1. Sc3YAl2N6 [Cm]: DFT (PBEsol) volume 13 Å³/atom
2. Zn3Al2Ge3N8 [Cmm2]: PET-OMAD-S (machine-learned potential) volume 11 Å³/atom
3. 4H-elemental silicon: MEAM (force field) volume 20 Å³/atom [experiment: Si (Fd-3m): volume = 20.02 Å³/atom (300 K, diffraction)]
4. C15 Ni<sub>2</sub>Sc: DFT (PBEsol) volume 13 Å³/atom [experiment: volume = 13.72 Å³/atom (diffraction)]
5. AlB<sub>5</sub>N<sub>6</sub> [P-62m, #189]: rVV10 volume 10 Å³/atom
6. AuF<sub>4</sub>P [Cmmm, #65]: rev-vdW-DF2 (remark: doubtful: it relaxed to a cell whose proportions differ from the given one's by over 8%) volume 16 Å³/atom
7. F<sub>2</sub>H<sub>2</sub>InLi [R3m, #160], at 8 GPa: DFT (PBEsol) volume 10 Å³/atom
8. GeN<sub>8</sub>Si<sub>3</sub>Sn<sub>2</sub> [Pm, #6]: PET-OMAD-S (machine-learned potential) volume 13 Å³/atom
9. B<sub>2</sub>SiV<sub>5</sub> T2 phase, -1% biaxial strain in the (001) plane: PET-OMat-S (machine-learned potential) volume 11 Å³/atom [experiment: unstrained B2SiV5 (I4/mcm): volume = 11.38 Å³/atom (diffraction)]
10. ordered InP<sub>0.4</sub>Sb<sub>0.6</sub> [Imm2, #44], -1% uniaxial strain along [010]: PET-MAD-S 1.6 (machine-learned potential) volume 31 Å³/atom
11. beta-tellurium(VI) oxide, -4.5% biaxial strain in the (0001) plane: DFT (PBEsol) volume 11 Å³/atom [experiment: unstrained TeO3 (R-3c): volume = 11.27 Å³/atom (diffraction)]
12. B<sub>4</sub>Ta<sub>3</sub>Ti [Pm-3m, #221]: rSCAN volume 12 Å³/atom
13. Pb3CGe2 [Cm]: DFT (PBEsol) volume 27 Å³/atom
14. rock salt strontium monoxide [Fm-3m, #225]: SevenNet-l3i5+D3(BJ) (machine-learned potential) volume 17 Å³/atom [experiment: volume = 17.01 Å³/atom (diffraction)]
15. tantalum tetratelluride [P4/mcc, #124]: DFT (PBEsol) volume 29 Å³/atom [experiment: TaTe4 (P4cc): volume = 28.89 Å³/atom (diffraction)]
16. Bi<sub>4</sub>CdGa<sub>4</sub>Pt [C222, #21], at 4.5 GPa: PET-OMat-S (machine-learned potential) volume 24 Å³/atom